crystal  symmetry  functional  bandgap (r2SCAN, SOC included) [eV]  lab value
triclinic C₁₃H₁₀ClN₃O₃  P-1  r2SCAN+SOC  2.98  -
KLaO2  R-3m  r2SCAN+SOC  4.16  -
Na2ZrSi4O11  C2/c  r2SCAN+SOC  5.29  -
cubic sodium aluminum hexahydride  Fm-3m  r2SCAN+SOC  3.13  -
Ba2GeSe2S2  P21/m  r2SCAN+SOC  2.11  -
Zn5TeSe4  R3m  r2SCAN+SOC  0.72  -
tetragonal B₄CO₄  I-4  r2SCAN+SOC  6.12  -
BaNb2O6  P4/m  r2SCAN+SOC  2.31  BaNb2O6 (C2221): band gap = 3.84 eV (powder, diffuse reflectance)
monoclinic C₂₄H₁₄N₂  P2₁  r2SCAN+SOC  2.33  -
tetragonal RbTlCl₂  P4/mmm  r2SCAN+SOC  2.29  -
monoclinic PbInBr₃  P2₁/m  r2SCAN+SOC  2.04  -
monoclinic RbTl₂TaCl₈  P2/m  r2SCAN+SOC  1.68  -
SrGa2P2  P63/mmc  r2SCAN+SOC  0.38  -
cubic Tl₃NbS₄  I-43m  r2SCAN+SOC  2.20  optical gap = 2.5 eV (optical transmittance edge)
C11H7Br2N5O6  P-1  r2SCAN+SOC  1.48  -
antifluorite dimagnesium carbide  -  r2SCAN+SOC  1.11  -
rhombohedral BaThSb₂  R-3m  r2SCAN+SOC  0.10  -
monoclinic Sr₂ZnBiN  P2₁/m  r2SCAN+SOC  0.38  -
C5H3N3OS  C2/c  r2SCAN+SOC  2.63  -
CdGaON  Pca21  r2SCAN+SOC  0.86  -
RbNbO(SO4)2  Pnma  r2SCAN+SOC  3.42  -
monoclinic C₃H₅LiO₄  P2₁/c  r2SCAN+SOC  5.52  -
tetragonal BaIn₂Te₄  I422  r2SCAN+SOC  0.98  -
triclinic C₉H₉ClN₂O₂  P-1  r2SCAN+SOC  2.62  -